FeMnBi2O6 in R3, no. 146 by DFT (PBEsol) → V/N 11.7 Å³ per atom
MoSnS3Se in P3m1, no. 156, at a pressure of 6 GPa by PBE+D3(BJ) → V/N 18.2 Å³ per atom
Bi2SnP2I2 in R3m, no. 160 by DFT (LDA) → V/N 28.1 Å³ per atom
SnHfO4 in Pnc2, no. 30 by SevenNet-0 (machine-learned potential) → V/N 12.4 Å³ per atom
SnTiSr2O6 in P4/mmm, no. 123 by DFT (r2SCAN) → V/N 12.7 Å³ per atom
MnVAsSb in P3m1 by PET-OMat-S (machine-learned potential) → V/N 18.1 Å³ per atom
Mg3ZnO4 in R3m, -1% biaxial strain in the (0001) plane by rigid-ion Morse (force field) → V/N 9.3 Å³ per atom
InSc5N6 in C2/m, no. 12 by SevenNet-l3i5 (machine-learned potential) → V/N 11.8 Å³ per atom
SnS in Pnma, no. 62, (010) plane strained biaxially by -1.6% by DFT (PBEsol) → V/N 23.0 Å³ per atom [experiment: unstrained SnS (Pnma): volume 24.54 Å³/atom (diffraction)]
fcc Al, starting from the I4/mmm structure by PET-OMat-S (machine-learned potential) → V/N 16.4 Å³ per atom [experiment: volume 16.41 Å³/atom (diffraction)]
NbSbO5 in Cc, no. 9, (001) plane strained biaxially by -1.6% by MACE-MPA-0 (machine-learned potential) → V/N 12.2 Å³ per atom
SnAuAg2 in F-43m, no. 216 by PET-MAD-S 1.6 (machine-learned potential) → V/N 19.0 Å³ per atom
LiAg3Cl2Br2 in P4mm, +2% uniaxial strain along [100] by PET-OMAD-S (machine-learned potential) → V/N 21.2 Å³ per atom
ordered InTe0.5S0.5 in R-3m, no. 166, at a pressure of 1.5 GPa by PET-OMat-S (machine-learned potential) → V/N 26.1 Å³ per atom
NiRu11 in P-6m2, no. 187 by PET-OMat-S (machine-learned potential) → V/N 13.6 Å³ per atom
Co3Ti3Ge2Si in P-6, no. 174, uniaxially strained by +3.6% along [1-100] by MACE-MPA-0 (machine-learned potential) → V/N 13.7 Å³ per atom
Fe3CoMnNi in P4mm by PET-OMat-S (machine-learned potential) → V/N 11.1 Å³ per atom
BN in P-6m2, no. 187, (0001) plane strained biaxially by -1.5% by rev-vdW-DF2 → V/N 8.6 Å³ per atom [experiment: unstrained BN (F-43m): volume 5.91 Å³/atom (diffraction)]
PbBi2HfO6 in R32, at 6 GPa by SevenNet-0 (machine-learned potential) → V/N 15.6 Å³ per atom
GaBAsSb in R3m by r2SCAN+rVV10 → V/N 19.7 Å³ per atom
FeKTe2 in C2/c, no. 15 by PET-OMat-S (machine-learned potential) → V/N 33.1 Å³ per atom
V3MoSe8 in C2/m, no. 12 by PET-OMat-S (machine-learned potential) → V/N 19.4 Å³ per atom
WAgO3 in Pm-3m, no. 221 by PET-MAD-S 1.6 (machine-learned potential) → V/N 11.8 Å³ per atom
BiSb5Te6 in P3m1, +1.6% biaxial strain in the (0001) plane by PBE+D3(BJ) → V/N 32.0 Å³ per atom
Mg2Cd4S3Se3 in P3m1, at 2 GPa by PET-MAD-S 1.6 (machine-learned potential) → V/N 25.3 Å³ per atom
MgH2 in Imma, no. 74, starting from the C2/m structure by PET-MAD-S 1.6 (machine-learned potential) → V/N 16.3 Å³ per atom [experiment: MgH2 (P42/mnm): volume 10.27 Å³/atom (diffraction)]
hcp Ru by DFT (r2SCAN) → V/N 13.5 Å³ per atom [experiment: volume 13.55 Å³/atom (diffraction)]
Fe in Fm-3m, no. 225, (001) plane strained biaxially by +0.8% by DFT (PBE) (remark: doubtful) → V/N 10.5 Å³ per atom [experiment: unstrained Fe (Im-3m): volume 11.78 Å³/atom (298 K, diffraction)]
GeSb2Se4 in R-3m by rVV10 → V/N 26.0 Å³ per atom
MgAgP2 in P-6m2, at 6 GPa by DFT (LDA) → V/N 18.3 Å³ per atom
PdAu in R-3m, +0.5% biaxial strain in the (0001) plane by PET-MAD-S 1.6 (machine-learned potential) → V/N 16.4 Å³ per atom
wurtzite InN in P63mc, no. 186 by DFT (PBE) → V/N 16.3 Å³ per atom [experiment: volume 15.39 Å³/atom (diffraction)]